First-principles data

orthorhombic CoNbTa in Imma, on the lattice of NbTaV / HSE / magnetic moment per atom: 0.6 μB per atom
trigonal Mn2NiPt9 in P-3m1, +2.4% biaxial strain in the (0001) plane / GGA-PBEsol / magnetic moment per atom: 0.8 μB per atom
tetragonal Al3MnRh2 in P4/mmm, -0.75% biaxial strain in the (001) plane / LDA / magnetic moment per atom: 0.2 μB per atom
cubic CoMgRuTa in F-43m, on the lattice of TaRuCoZn / r2SCAN+rVV10 / magnetic moment per atom: 0.0 μB per atom
orthorhombic In2LaNdO2 in Imma / GGA-PBEsol / magnetic moment per atom: 0.5 μB per atom
cubic trimanganese silicide in Fm-3m, -1.2% uniaxial strain along [001] / WC / magnetic moment per atom: 0.3 μB per atom
orthorhombic manganese metasilicate in Pmma / PBEsol+SOC (remark: not the ground state) / magnetic moment per atom: 1.0 μB per atom
rhombohedral CoNiSe2 in R-3m / AM05 / magnetic moment per atom: 0.1 μB per atom
cubic CoGeMn2 in F-43m, -1% biaxial strain in the (001) plane / WC (remark: doubtful) / magnetic moment per atom: 0.6 μB per atom [observed: unstrained CoGeMn2 (F-43m): saturation moment per atom = 0.7475 μB (polycrystal, 5 K, SQUID)]
quaternary Heusler CrFeCoGe in F-43m / PBEsol+SOC / magnetic moment per atom: 0.8 μB per atom [observed: saturation moment per atom = 0.75 μB (polycrystal, 5 K, M(H) in a PPMS)]
trigonal AsO6SnV in P312 / BLYP (remark: not the ground state) / magnetic moment per atom: 0.2 μB per atom
cubic Na2Rh in Fm-3m / WC+SOC / magnetic moment per atom: 0.2 μB per atom
rhombohedral Ba2BiO6Os in R-3, -1.5% uniaxial strain along [1-100] / GGA-PBEsol (remark: not the ground state) / magnetic moment per atom: 0.3 μB per atom
tetragonal Fe2NNiZn in P4/mmm / SCAN / magnetic moment per atom: 1.0 μB per atom
tetragonal MnPb2 in I4/mcm / HSE / magnetic moment per atom: 0.0 μB per atom
tetragonal Al2Co3Cu in P4mm, +3% biaxial strain in the (001) plane, other dimensions held / HSE / magnetic moment per atom: 0.9 μB per atom